Computed values

crystal & space group & system & method & remark & result & measured \\
\hline
GaNb10Ge & C2/m & - & r²SCAN+SOC & doubtful: it includes the strain energy of another functional's geometry & energy of mixing ΔE_mix (reference states: Nb5Ge and Nb5Ga, both in space group Cmmm) -0.965 meV atom⁻¹ & - \\
Ga5N2P3 & R3m & - & PET-MAD-S 1.6+D3(BJ) (machine-learned potential) & without LO-TO splitting & maximum zone-center phonon frequency (no LO-TO splitting) 651 cm-1 & - \\
FeCdSn2SbAs3 & Cm & - & DFT (r2SCAN) & not the ground state & volume 28.1 A^3/atom & - \\
Zn2MgSSe2 & I-4m2 & - & mBEEF & - & volume 23.1 A^3/atom & - \\
BaZnGa2Al & I-4m2 & +1% uniaxial strain along [001] & r²SCAN+SOC & - & volume 22.2 A^3/atom & - \\
blue gold (In2Au) & - & +0.75% uniaxial strain along [110] & DFT (r2SCAN) & without LO-TO splitting & maximum zone-center phonon frequency (no LO-TO splitting) 119 cm-1 & - \\
alpha-lithium oxide & - & +4.5% uniaxial strain along [111] & HSE06@PBE & - & calculated band gap Eg 6.57 eV & unstrained Li2O (Fm-3m): band gap = 8.0 eV \\
GaB3As3Sb & P3m1 & - & EV93 & - & electron effective mass 0.31 m_e & - \\
SrCaSi & F-43m & - & DFT-PBEsol & - & electron effective mass 0.46 m_e & - \\
Sc4Zn3Ga & R-3m & - & hybrid DFT (HSE06) & - & calculated band gap Eg 0.00 eV & - \\
Ru3Ta2Y & P4/mmm & - & OFR2 & - & enthalpy of formation -0.39 eV per atom & - \\
Ag3Cu2NaCl6 & C2 & - & PET-OMat-S (machine-learned potential) & - & Hill shear modulus 4.73 GPa; Hill-averaged Young's modulus 13.52 GPa; highest zone-center phonon frequency of the computed cell 224.2 cm-1; ν_VRH 0.429; longitudinal wave velocity of the polycrystalline aggregate 3.173 km s⁻¹; transverse elastic wave velocity in the polycrystal 1.116 km s⁻¹ & - \\